First-principles data

Crystal & Space group & System & Theory & Remark & Result & measured \\
\hline
Nb1 Se4 W1 & P-6m2, #187 & - & GFN1-xTB (tight binding) & - & D(E) averaged from about 0.4 eV below to about 0.4 eV above E_F 0.548 states/eV per atom & - \\
baddeleyite-type titanium dioxide & P21/c, #14 & (001) slab, 10.0 Å thick & GGA-PBE & - & ionization potential 7.62 eV & TiO2 (P42/mnm): ionisation energy 7.57 eV (single crystal, (001) face, UPS work function plus XPS valence-band edge) \\
TiSiC2 & P63mc & neutral C vacancy (next to 3 Si and 1 Ti), 32-atom cell, from the pure elements & MACE-MPA-0 (machine-learned potential) & - & formation enthalpy 1.18 eV & - \\
Zn2STe & R3m & (11-20) surface, 8.1 Å film & revPBE & - & theoretical VBM–CBM gap 2.00 eV & bulk ZnS0.5Te0.5 (alloy): band gap 2.36 eV \\
S1 Se3 W2 & P-6m2, #187 & neutral Se on the W site (site 1 of 3), 36-site supercell, all Δμ = 0 relative to the elemental phases & r²SCAN+D3(BJ) & - & formation enthalpy 5.28 eV & - \\
Co1 Ni1 Pd1 & - & (11-20)-oriented film, ca. 8 Å thick, outermost palladium exchanged for platinum & GGA-PBEsol & - & D(E) averaged from about 0.2 eV below to about 0.2 eV above E_F 1.256 states/eV per atom; spin polarisation of the electronic states near the Fermi level -71.15 %; maximum local spin moment 2.011 Bohr magnetons & - \\
Pd1 Pt1 Si2 & P21/m, #11 & - & PET-OMat-S (machine-learned potential) & - & Hill shear modulus 64.73 GPa; E_VRH 170.8 GPa; Poisson's ratio (Voigt–Reuss–Hill average) 0.319; polycrystalline longitudinal sound velocity 4.994 km/s; isotropic aggregate V_S 2.575 km/s; Debye temperature Θ_D from the average sound velocity 346.5 K & - \\
zinc-blende AlAs & F-43m & Mg substituting for Al, 1 in 16 & GGA-PBEsol & - & theoretical maximum bandgap in the neighbourhood of the Fermi energy 1.338 eV; theoretical energy separation between the highest filled and lowest empty states 0.000 eV & undoped AlAs (F-43m): band gap 2.17 eV (300 K, indirect) \\
Hf3S5Se & Cm & - & PBE+D3(BJ) & - & harmonic average of the effective mass of holes over crystal directions 0.565 mₑ & - \\
BiSbSeTe2 & - & neutral Se vacancy in a sheet, 35-atom cell & HSE06 & doubtful & ionization potential 4.88 eV & - \\
S1 Se1 Zn2 & P-4m2, #115 & - & PBE+D3(BJ) & - & volume per atom 21.2 A^3/atom & - \\
HfZrN2 & P4/mmm & (110) surface, 4.5 Å film & GGA-PBE & doubtful: it includes the strain energy of another functional's geometry & surface energy γ 1.38 J m⁻² & - \\
Mo1 Se4 Te4 W3 & Cm, #8 & - & PBE+D3(BJ) & - & heat of formation -0.33 eV/atom & - \\
Ca1 O6 Sr1 Ti2 & I-42m, #121 & - & PBE0+D3(BJ)-ATM & - & theoretical maximum bandgap in the neighbourhood of the Fermi energy 4.495 eV; theoretical energy separation between the highest filled and lowest empty states 4.495 eV & - \\
LiFeAs (lithium iron arsenide) & P4/nmm, #129 & (100) slab, 9.3 Å thick & LDA & doubtful: it includes the strain energy of another functional's geometry & surface energy γ 1.71 J m⁻² & - \\
Pt1 S6 Sn2 & P-3m1, #164 & N atom occupying a S lattice site (site 1 of 3), 1/24 substitution & HSE06@PBE & doubtful & total spin moment per cell 1 Bohr magnetons & - \\